Compound; Space group; Case; Theory; Remark; Result; measured
In2NP; P3m1; (11-20) face, 7.6 Å thick layer; PBEsol+D3(BJ); -; ionization potential 5.2 eV; -
WS2; P63/mmc; 2D form, 3-layer; LDA; -; ionization potential 5.2 eV; WS2 (R3m): ionisation energy 5.74 eV (film, 1 layer)
NaCl; -; -; PBE; -; "shear modulus (Hill average) 14.19 GPa; Young's modulus (Hill average) 35.51 GPa; elastic constant C11 47.04 GPa; elastic constant C12 12.18 GPa; elastic constant C44 12.36 GPa; Poisson's ratio (Hill average) 0.251"; shear modulus 14.9 GPa, Young's modulus 40 GPa (rock salt), C11 49.1 GPa (293 K), C12 12.4 GPa (cubic, single crystal), C44 12.84 GPa (halite, single crystal, 298 K), Poisson's ratio 0.25 (rock salt)
CuNi3Sn2; -; (001) film, about 13 Å thick ({001} on the underlying tetragonal axes), with Al for the outermost Sn; PBE; -; work function 4.3 eV; -
InGaS3; C2/m; (110) face, 11.0 Å thick layer; r2SCAN; -; electron affinity 5.3 eV; -
ordered Cd0.5Hg0.5Te; R3m; Hg(Te)[0] (next to 1 Cd and 3 Hg), 28 atoms per supercell, pure elements as reference; PBEsol; -; defect formation energy 1.9 eV; -
MoN; P63/mmc; molybdenum-site vanadium (site 2 of 2), 1 in every 16 substituted; WC; -; density of states within about 0.4 eV of the Fermi level 0.419 states/eV per atom; -
ordered In0.5Ga1.5BP3; P3m1; V(P)[0] (site 1 of 6), 36 atoms/cell; PBEsol; -; "mean outward shift of the defect site's first shell of neighbours 0.415 Å; largest shift of a host atom 0.665 Å"; -
C49 ZrSi2; -; (001) face, 7.4 Å thick layer; PET-OMAD-S (machine-learned potential); -; surface energy 1.7 J/m²; -
zinc-blende GaAs; F-43m; (110) surface, 16.0 Å film; PBEsol; -; ionization potential 4.9 eV; ionisation energy 5.48 eV (single crystal, (110) face, 1x1 surface)
wolframite-type MnMoO4; -; Fe(Mn), 1 in every 4 substituted; vdW-DF-C09; "not the ground state; doubtful: the moment doesn't fit the electron count, so bands are partly filled on this k-mesh"; theoretical gap between filled and empty levels 0.000 eV; -
MgZn5S3Se3; P3m1; V(Zn)[0] (site 4 of 5), 36 atoms/cell; PBEsol; doubtful: the moment doesn't fit the electron count, so bands are partly filled on this k-mesh; "net spin moment of the cell 0.585 μB; largest spin moment on one atom 0.076 μB"; -
AlSe; C2/m; 2D form, number of layers: 1; optB88-vdW; -; electron affinity 3.4 eV; -
hexagonal CdSe; -; (10-10) face, 3.8 Å thick layer; MS2; -; ionization potential 5.7 eV; CdSe (P63mc): ionisation energy 6.65 eV
half-Heusler TiPtGe; F-43m; (110) surface, 4.2 Å film; PBEsol; -; ionization potential 4.3 eV; -
ordered Sn0.5Ge0.5O2; P-421m; (100) face, 9.2 Å thick layer; PBEsol; -; surface energy 1.1 J/m²; -
Fe; -; thin film exposing the (110) face, approximately 14 Å thick; LDA; -; net moment 2.1 μB per atom; -
PdTe2; -; thin film exposing the (10-10) face, thickness ≈ 11 Å, P substituted for the outermost Te; PBE; -; "mean distance to the nearest neighbour 2.549 Å; height between the outermost atoms 8.263 Å; distance from a replaced site to the nearest atom of the rest of the film 2.406 Å"; -
Ta3Nb2VN6; P321; -; r2SCAN; -; density of states within about 0.4 eV of the Fermi level 0.148 states/eV per atom; -
Al2Cu; P-3m1; (10-10) surface, 7.4 Å film; PBEsol; -; "mean distance to the nearest neighbour 2.463 Å; distance between the film's outermost nuclei 6.121 Å; shortest distance between two atoms 2.449 Å"; -
Hg2As3I; C2/c; -; PET-OMat-S (machine-learned potential); -; energy of formation -0.1 eV per atom; -
ZrWO5; Cc; -; PBE; doubtful; hole mass (harmonic mean over directions) 2.469 m_e; -
W2CrMoO12; Pmm2; -; PBEsol; doubtful; hole mass (harmonic mean over directions) 1.601 m_e; -
CaMgSi; Pnma; Ta substituting for Ca, 1 in 8; PBE; doubtful: the moment doesn't fit the electron count, so bands are partly filled on this k-mesh; "net spin moment of the cell 0.866 μB; largest spin moment on one atom 0.586 μB"; -